First-principles data

Co1 Mn2 Pd1 Sb2 (R3m, #160)
functional: PET-OMat-S (machine-learned potential)
modulus of rigidity (Hill average): 39.12 GPa
Hill-averaged Young's modulus: 104.5 GPa
c11: 155.5 GPa
c12: 82.34 GPa
c13: 78.24 GPa
c33: 163.4 GPa

alpha-cristobalite SiO2 (P41212, #92), -1% uniaxial strain along [001]
functional: non-SCC DFTB (tight binding)
wavenumber of the lowest-lying optical phonon at the Brillouin zone centre (negative if imaginary): 42.16 1/cm

B6 Cr2 La1 (Immm, #71)
functional: LDA
calculated bandgap: 0.00 eV

InAlSb2 (P-4m2)
functional: RPBE
volume per atom: 34.2 Å^3/atom

rutile VO2 (P42/mnm), -1.5% uniaxial strain along [001]
functional: PET-OMat-S (machine-learned potential)
remark: doubtful: it relaxed to a cell whose proportions differ from the given one's by over 8%
volume per atom: 10.3 Å^3/atom
experimental value: unstrained VO2 (P42/mnm): volume = 9.77 Å³/atom (diffraction)

Br2 Na1 O8 Rb1 (R3m, #160), on the lattice of RbNaO8Cl2
functional: PBE0@PBE
calculated direct gap Eg,dir: 5.131 eV

Ga1 In1 Te4 Zn1 (C2, #5)
functional: PBEsol
remark: doubtful: it relaxed to a cell whose proportions differ from the given one's by over 8%
wavenumber of the lowest-lying optical phonon at the Brillouin zone centre (negative if imaginary): 52.87 1/cm
average high-frequency dielectric constant: 11.25
orientationally averaged refractive index in the long-wavelength limit: 3.354

Si3C (P3m1), at 1.5 GPa
functional: PBEsol
electronic DOS in a window of about ±0.4 eV centered on the Fermi energy: 0.247 states/eV per atom

Al1 Ga3 (P4/mmm, #123)
functional: LDA
wavenumber of the lowest-lying optical phonon at the Brillouin zone centre (negative if imaginary): -37.16 1/cm

wurtzite ZnS (P63mc, #186)
functional: PBEsol
c33: 148.0 GPa
c44: 28.34 GPa
experimental value: C33 = 140 GPa (single crystal, ultrasonic), C44 = 28.6 GPa

S1 Sb2 Te2, two-dimensional structure, +1.5% biaxial strain in its plane
functional: LDA
strain energy: 3.416 meV atom⁻¹
mean in-plane stress (σxx + σyy)/2 (negative in compression): 1.251 N/m

Mo1 Re1 S3 Se1 (P3m1, #156)
functional: LDA
volume per atom: 17.3 Å^3/atom

C1 Ge1 Sn2 (Cm, #8)
functional: PET-MAD-S 1.6 (machine-learned potential)
formation energy per atom: 0.54 eV atom⁻¹

Al1 As4 Ga2 In1 (Cm, #8)
functional: PET-OMAD-S (machine-learned potential)
volume per atom: 24.1 Å^3/atom

F1 Na2 O8 P1 (P3, #143)
functional: PBEsol
formation energy per atom: -0.76 eV atom⁻¹

Ga1 O4 Y1 Zn1 (R3m, #160)
functional: PBEsol
unit-cell edge length a: 3.443 Å
lattice parameter c: 25.03 Å
mass per unit volume: 5.585 g cm⁻³
average distance from each atom to its closest neighbor: 1.982 Å
smallest first-neighbour distance of zinc: 1.960 Å
distance from Zn to its farthest first-shell neighbor: 2.038 Å